Calculated properties

kanonaite (MnAlSiO$_5$)
functional: r²SCAN+U
G-modulus: 75 GPa
Young's modulus: 191 GPa

LaMnSi$_3$ in I4mm, No. 107
functional: r2SCAN
D$_{calc}$: 5.10 g/cc
E$_{coh}$ per atom: 4.64 eV/atom
density of states at the Fermi energy: 0.581 per eV per atom

Ir$_3$SeBr$_7$ in P3m1, No. 156
functional: HSE06
calculated band-gap energy: 2.38 eV

FeCrO$_2$(OH)$_2$ in P2$_1$, No. 4
functional: r²SCAN+U
magnetic moment: 0.00 μB/atom

Na$_4$H(OH)$_3$ in Pm, No. 6
functional: PBE
E$_{form}$: -1.09 eV/atom

TlCuSe in Cmcm, No. 63
functional: HSE06
calculated band-gap energy: 1.12 eV
measured: TlCuSe (P4/nmm): band gap 0.56 eV (polycrystal, doped, Arrhenius fit of Hall carrier density)

I in C2/m, No. 12
functional: r²SCAN+D3
E$_{form}$: 0.02 eV/atom

KSCN in Cm, No. 8
functional: r2SCAN
calculated smallest direct band-gap energy E$_g$,dir: 5.07 eV

FeF$_2$ in P$\bar{3}$m1, No. 164
functional: HSE06
calculated band-gap energy: 3.73 eV

La1 Ni2 O4 Sr1 in I4/mmm
functional: r2SCAN
E$_{form}$: -2.28 eV/atom

Gd4BiO4Br in C2/m
functional: r²SCAN+rVV10
max. atomic moment: 6.84 μB
magnetic polarization J: 0.00 T
magnitude of the spin polarisation P at the Fermi energy: 0.0 %
min(E$_{non}$-FM) − E$_{FM}$: -6.1 meV per magnetic atom

Sr$_4$Zn$_2$Sn$_3$N$_8$ in P$\bar{3}$m1, No. 164
functional: r²SCAN+rVV10
bulk modulus K: 141 GPa

K$_2$HfSe$_3$ in Cmcm, No. 63
functional: PBE
D$_{calc}$: 4.12 g/cc
E$_{coh}$ per atom: 4.01 eV/atom

NaSiO$_2$(OH) in P1, No. 1
functional: r²SCAN+rVV10
potential well depth ΔE of the polar state: 37.4 meV per atom
ferroelectric switching barrier: 237.5 meV per atom

NaTbO$_2$ in C2, No. 5
functional: r2SCAN
remark: 4f moments left out
magnetic moment: 0.00 μB/atom

LiRuO3 in R-3
functional: PBEsol
frontier d-band width W: 1.76 eV
largest hopping integral in the frontier d bands: 0.315 eV
frontier d-level spread: 0.06 eV

CaPdSn$_2$ in Cmcm, No. 63
functional: r2SCAN
G-modulus: 27 GPa
Young's modulus: 70 GPa

K$_2$Cd(N$_3$)$_4$ in I$\bar{4}$, No. 82
functional: r2SCAN
E$_{form}$: 0.15 eV/atom

RhOF in Pmn2$_1$, No. 31
functional: DD-r²SCANH with spin-orbit coupling
calculated band-gap energy: 1.44 eV

MgCr$_4$VS$_8$ in P2/m, No. 10
functional: r2SCAN
D$_{calc}$: 3.69 g/cc
E$_{coh}$ per atom: 4.32 eV/atom

LuInS2 in R-3m
functional: r²SCAN+rVV10
E$_{form}$: -1.58 eV/atom

Mn$_7$B$_8$ in Cm, No. 8
functional: PBE
max. atomic moment: 1.61 μB
magnetic polarization J: 0.81 T
magnitude of the spin polarisation P at the Fermi energy: 38 %
min(E$_{non}$-FM) − E$_{FM}$: 79 meV per magnetic atom

YBiCl$_6$ in P$\bar{3}$, No. 147
functional: HSE06
calculated band-gap energy: 4.74 eV

MnNb$_2$O$_6$ in P$\bar{3}$1m, No. 162
functional: r²SCAN+U
magnetic moment: 0.00 μB/atom

CoSn(BO$_3$)$_2$ in R$\bar{3}$, No. 148
functional: r²SCAN+rVV10
G-modulus: 84 GPa
Young's modulus: 217 GPa

CrV(BO$_3$)$_2$ in R$\bar{3}$, No. 148
functional: r2SCAN
D$_{calc}$: 4.16 g/cc
formation energy ΔE$_{cp}$ relative to the most competing phases: -2 meV per atom
E$_{coh}$ per atom: 6.34 eV/atom

Chevrel-phase HgMo$_6$Se$_8$
functional: r2SCAN
D$_{calc}$: 7.23 g/cc
formation energy ΔE$_{cp}$ relative to the most competing phases: 54 meV per atom
E$_{coh}$ per atom: 4.17 eV/atom
density of states at the Fermi energy: 0.40 per eV per atom

AgHgF$_8$ in P$\bar{1}$, No. 2
functional: PBE
D$_{calc}$: 4.31 g/cc
formation energy ΔE$_{cp}$ relative to the most competing phases: 6 meV per atom
E$_{coh}$ per atom: 2.04 eV/atom
density of states at the Fermi energy: 0.80 per eV per atom

Sr2Bi2O3S2 in C2
functional: DD-r²SCANH with spin-orbit coupling
calculated band-gap energy: 2.74 eV

Al$_2$V$_6$O$_9$ in C2/m, No. 12
functional: r²SCAN+U
E$_{form}$: -2.36 eV/atom

Eu$_2$SiSe$_4$ in P2$_1$, No. 4
functional: r²SCAN+rVV10
E$_{form}$: -1.57 eV/atom

Hf2ZrN2 in R-3m
functional: r2SCAN
D$_{calc}$: 11.24 g/cc
formation energy ΔE$_{cp}$ relative to the most competing phases: -8 meV per atom
E$_{coh}$ per atom: 7.21 eV/atom
density of states at the Fermi energy: 0.27 per eV per atom